[PBE+U] BaNi2B2O6 [No. 140]: mean atomic volume = 14.1 Å3/atom
[PBEsol] W2MoN3 [Amm2] (remark: doubtful: it includes the strain energy of another functional's geometry): formation energy per atom = -0.37 eV per atom
[HSE06] HfSnSe2S2, nanosheet, uniaxial strain εyy = -1.6%, y in-plane and ⊥ shortest lattice vector (remark: doubtful): conduction band minimum below the vacuum level = 6.19 eV
[PBE] K3Ag3Bi2 [No. 187]: mean atomic volume = 33.1 Å3/atom
[PBEsol] Pd2AgCu [No. 225]: calculated density = 11.08 g/cc, average distance from each atom to its closest neighbor = 2.654 Å, unit-cell parameter a = 6.130 Å, average distance from the Pd site to its 8 nearest neighbors = 2.654 Å
[LDA] ZrGa3 [No. 221]: mean atomic volume = 16.3 Å3/atom [experiment: ZrGa3 (I4/mmm): volume 17.21 Å³/atom (diffraction)]
[PET-OMAD-S (machine-learned potential)] IrAgCdSn [No. 4], +1.6% biaxial strain parallel to (100): mean atomic volume = 18.6 Å3/atom
[PBE+D3(BJ)] WSeTe [No. 186], +1.5% (0001) biaxial strain, out-of-plane dimension fixed: average distance from each atom to its closest neighbor = 2.613 Å, minimum first-shell distance around W = 2.557 Å, maximum first-shell W–neighbour separation r_max = 2.725 Å
[PBE] GaTe (gallium telluride), nanosheet: formation energy per atom = -0.36 eV per atom
[PW91] CaMnSi [P4/nmm]: density of states within about 0.2 eV of the Fermi energy = 0.740 states/eV per atom, electron spin polarization in an energy window around EF = -13.09 %, maximum local spin moment = 2.086 μB [experiment: ordered moment 3.27 μB (powder, for Mn, neutron diffraction)]
[PBE] Zr4TaC5 [No. 139], ε_[100] = -1.6%, uniaxial: density of states within about 0.2 eV of the Fermi energy = 0.200 states/eV per atom
[spline MEAM (force field)] Mo (molybdenum), at 5 GPa: mean atomic volume = 15.6 Å3/atom [experiment: Mo (Im-3m) at ambient pressure: volume 15.58 Å³/atom (diffraction)]
[HSE06@PBE] β-gallium(II) sulfide, uniaxial ε_[1-100] = +1.5%, ε⊥ = 0: calculated minimum direct band gap = 2.381 eV [experiment: unstrained GaS (P63/mmc): smallest direct gap 2.8 eV (298 K, approximate one-photon absorption edge)]
[PBE] hcp tin [No. 194], at 1.5 GPa: lowest zone-center optical phonon frequency (negative if imaginary) = 34.24 cm⁻¹
[r²SCAN] Mn3Ga [No. 6]: density of states within about 0.2 eV of the Fermi energy = 0.834 states/eV per atom, maximum local spin moment = 3.007 μB [experiment: Mn3Ga (I4/mmm): ordered moment 3 μB (powder, for Mn, neutron diffraction)]
[r²SCAN] Na2ThF6 [No. 189]: calculated band gap Eg = 7.32 eV
[HSEsol] BiSbSTe2, nanosheet: calculated minimum direct band gap = 1.326 eV
[LDA] 1T-tantalum diselenide, -4.5% (0001) biaxial strain, out-of-plane dimension fixed (remark: without LO-TO splitting): highest-frequency Γ mode without LO–TO splitting = 286 cm⁻¹
[PBE0] HfSn3O8 [No. 6]: calculated band gap Eg = 4.49 eV
[PBE] CuCo2Te4 [No. 227]: mean atomic volume = 22.3 Å3/atom
[r²SCAN+D3(BJ)] ordered ReS1.25Se0.25Te0.5 [No. 156], at 2 GPa: calculated band gap Eg = 0.00 eV
[rev-vdW-DF2] NiC3Sb4 [No. 121], at 4 GPa: density of states within about 0.2 eV of the Fermi energy = 0.116 states/eV per atom
[r²SCAN] Si5C [No. 119], uniaxial ε_[001] = +2%, ε⊥ = 0: calculated band gap Eg = 0.00 eV
[PBEsol] ordered Sn0.2Si0.8C [No. 156]: me* = 0.34 m₀